formula, space group, functional, remark, result, experiment
Ba₂SrMoO₆, #148, DFT (r2SCAN), -, computed band gap 2.69 eV, -
RbReN₃Cl₅, #139, r2SCAN+rVV10, the magnetic order is undecided, net magnetic moment 0.00 μB/atom, -
Ta₆Ni₈Os₈Si₇, #225, DFT (r2SCAN), -, density 14.17 g/cm³; energy above competing phases 33 meV/atom; cohesive energy 6.78 eV/atom; states at Fermi level 0.42 per eV per atom, -
NiCoO₂, #123, r2SCAN+U, -, formation energy -1.22 eV/atom, -
AgCuGeTe₃, #9, r2SCAN+rVV10, -, density 6.10 g/cm³; energy above competing phases 15 meV/atom; cohesive energy 3.21 eV/atom, -
mitscherlichite (K₂CuCl₄·2H₂O), -, r2SCAN+rVV10, the magnetic order is undecided, net magnetic moment 0.08 μB/atom, -
Na2Nb3B10, R-3m, DFT-PBE, -, density 4.59 g/cm³; energy above competing phases 91 meV/atom; cohesive energy 6.07 eV/atom; states at Fermi level 0.21 per eV per atom, -
AlNbO₄, #216, hybrid DFT (HSE06), -, computed band gap 6.58 eV, -
PbBeF₄, #164, HSE06+D3, -, net magnetic moment 0.00 μB/atom, -
ordered Ta₀.₅Nb₀.₅O₂Cl, #11, r2SCAN+rVV10, -, volume 15.8 Å³/atom, -
wurtz-stannite Li₂CdSnS₄, -, DD-r2SCANH with spin-orbit coupling, -, computed band gap 3.78 eV, "band gap = 3.26 eV (powder, diffuse reflectance)"
RbIBr₂, #62, r2SCAN+rVV10, -, net magnetic moment 0.00 μB/atom, -